Simulation summary

Q: What does Meep, on r2SCAN give for Sm3TiSb5 (P63/mcm, No. 193)?
A: The wire-grid polarizer extinction ratio at 365 nm is 31.2 dB and the transmission of the wire grid at 365 nm is 65 %.

Experiment gives LiNiPO4 (Pnma) an ordered moment of 2.2 μB (olivine, for Ni).
Q: What does r2SCAN+U give for LiNiPO4 (Pnma)?
A: The maximum local moment m_max is 1.73 μB, the magnetic polarization J is 0.00 T and the E(lowest non-FM order) − E(FM) is -8 meV per magnetic atom.

Task: estimate the DFT (r2SCAN) result for the (110) surface of Sr2La2O5 (Cmce).
Answer: surface energy 0.92 J/m²

Task: estimate the DFT (r2SCAN) result for Hf3P(100) surface (P42/n, No. 86).
Answer: surface energy 2.14 J/m²

Q: What does Boltzmann equation in r2SCAN+rVV10 give for nitratine (NaNO3) (R-3c, No. 167)?
A: The ⟨Γ/ω⟩ (phonon BTE, r2SCAN, 300 K) is 17.30 %.

Q: What does DFT (r2SCAN) give for YIr3P (P4/nmm, No. 129)?
A: The ΔEf is -0.86 eV atom⁻¹.

In experiments on MoTe0.5Se1.5 (alloy, P63/mmc), the optical gap is 1.42 eV (1 layer, photoluminescence peak).
Q: What does hybrid DFT (HSE06) give for ordered MoTe0.5Se1.5 (P3m1, No. 156)?
A: The computed band gap is 1.15 eV.

Q: What does hybrid DFT (HSE06) give for YGaTe2 (P21/m, No. 11)?
A: The computed smallest direct gap is 1.36 eV.

Q: What does DFT (r2SCAN) give for SmCoSi (P4/nmm, No. 129)?
A: The shear modulus G is 48 GPa and the elastic modulus (E) is 120 GPa.

Q: What does DFT (r2SCAN) give for BaCaMgP2 (Cmc21, No. 36)?
A: The density ρ is 3.30 g/cc, the energy above the lowest-energy combination of other phases is -26 meV atom⁻¹ and the crystal binding energy relative to isolated atoms is 3.79 eV atom⁻¹.

Q: What does DFT (r2SCAN) give for Cu2MnTe3(301) surface (Imm2, No. 44)?
A: The surface energy is 0.22 J/m².

Q: What does HSE06, on the structure from r2SCAN+U, of the electrons alone, at long wavelengths give for Gd2MoO6 (I41/acd, No. 142)?
A: The refractive index is 2.031 and the double refraction is 0.002.

Task: estimate the DFT (r2SCAN) result for CdTa2N3 (P63/mcm, No. 193).
Answer: density ρ 12.70 g/cc, energy above the lowest-energy combination of other phases 383 meV atom⁻¹, crystal binding energy relative to isolated atoms 5.92 eV atom⁻¹ and D(EF) 0.02 per eV per atom

In experiments on LiHo3Ge2O8F2 (C2/c), the volume is 12.19 Å³/atom (diffraction).
Q: What does hybrid DFT (HSE06) give for LiHo3Ge2O8F2 (C2/c, No. 15)?
A: The cell volume per atom is 12.2 Å³ per atom.

Q: What does DFT (PBEsol) give for TbS (Pm-3m) (wavelength: 633, thickness: 10)?
A: The CIELAB b* is -7, the chroma C* is 9, the solar absorptance αs (flat surface) is 53 %, the T_vis (daylight, 10 nm thick film) is 70 %, the energy width of the hyperbolic regime is 0.00 eV and the reflectance difference between polarizations at 633 nm is 0 points.

Task: estimate the DFT (PBEsol) result for the (001) surface of CaNbO3 (Pnma).
Answer: work function 2.72 eV

Task: estimate the r2SCAN+U result for Ra4Ag2O7 (P21/c).
Answer: density ρ 8.51 g/cc and energy above the lowest-energy combination of other phases -17 meV atom⁻¹

Task: estimate the DFT (r2SCAN) result for Ni5Al6 (Immm, No. 71).
Answer: density ρ 5.50 g/cc, energy above the lowest-energy combination of other phases 24 meV atom⁻¹, crystal binding energy relative to isolated atoms 4.71 eV atom⁻¹ and D(EF) 0.41 per eV per atom

Task: estimate the DFT (r2SCAN) result for PbGe2O6 (P42/mnm).
Answer: shear modulus G 96 GPa and elastic modulus (E) 250 GPa

Task: estimate the DFT (r2SCAN) result for PrPa2O6 (P-3m1).
Answer: ΔEf -3.90 eV atom⁻¹

Task: estimate the r2SCAN, for the best-conducting or the mean polarisation result for Mo5As4 (I4/m, No. 87) (remark: above a zero of ε1 at 0.91 eV that is too damped to count).
Answer: energy of the first plasmon for the polarisation of highest conductivity or averaged over polarisations 22.71 eV

Q: What does HSEsol give for Tl2SeBr4 (I4/mmm, No. 139)?
A: The ε_inf is 4.64, the lowest Γ-point optical vibrational wavenumber is 20 cm⁻¹ and the maximum phonon frequency ω_max at Γ (with NAC) is 211 cm⁻¹.

Task: estimate the r2SCAN+rVV10 result for Ag2HgSiS4 (I-42m, No. 121).
Answer: cell volume per atom 22.1 Å³ per atom

Task: estimate the DFT (r2SCAN) result for Mg4AgZn(332) surface (I422, No. 97).
Answer: work function 3.80 eV

Q: What does r2SCAN+rVV10 give for Pb4As3 (R-3m, No. 166)?
A: The net magnetization is 0.00 Bohr magnetons per atom.

Q: What does DFT (PBEsol) give for ScHf2Sb (P42/mmc, No. 131)?
A: The ΔEf is -0.36 eV atom⁻¹.

Q: What does Boltzmann equation in r2SCAN give for ordered Ge0.125Si0.875 (P-43m, No. 215)?
A: The ratio of coherence conductivity κc to total lattice thermal conductivity κL at 300 K (BTE with the r2SCAN functional) is 0.00 %, the lattice thermal conductivity anisotropy ratio κ_max/κ_min at 300 K (BTE, r2SCAN) is 1.00, the minimum principal component of κph(300 K) from the BTE at the r²SCAN level is 68.61 W/(m K), the ⟨Γ/ω⟩ (phonon BTE, r2SCAN, 300 K) is 0.30 % and the r²SCAN-calculated mean κph at 300 K is 68.6 W/(m K).

Q: What does DFT (r2SCAN) give for SrPd5Ge2 (Immm)?
A: The ΔEf is -0.63 eV atom⁻¹.

Q: What does DFT (r2SCAN) give for Ti6N(0001) surface (P-31m, No. 162)?
A: The work function is 4.57 eV.

Task: estimate the LAK result for Cd2OTe (I-42d, No. 122).
Answer: cell volume per atom 25.1 Å³ per atom

Task: estimate the AMSET without the carriers' screening of phonons (r2SCAN's bands fitted to HSE06's, with spin-orbit coupling) result for CuTaO3 (C2/m, No. 12).
Answer: relative contribution of polar optical phonons to hole scattering in the pure crystal at 300 K 28 %, AMSET peak σS² along the most favorable axis divided by σS² along the least favorable axis at equal p-type doping and 300 K 3.9, maximum p-type power factor along the best axis at 300 K from AMSET 2.0 μW/(cm K²), p-type conductivity at p = 10¹⁹ cm⁻³ and 300 K (AMSET) 1 S/cm and AMSET-calculated mobility at 300 K for a hole concentration of 10¹⁹ cm⁻³ 1 cm²/(V s)

Q: What does a model fitted to full electron-phonon transport (PBEsol, on bands fitted to HSE06's, with spin-orbit coupling) give for chalcopyrite-type CuPN2 (remark: not converged)?
A: The maximum p-type power factor (direction-averaged, from a model fitted to full matrix elements) is 22 μW/(cm K²).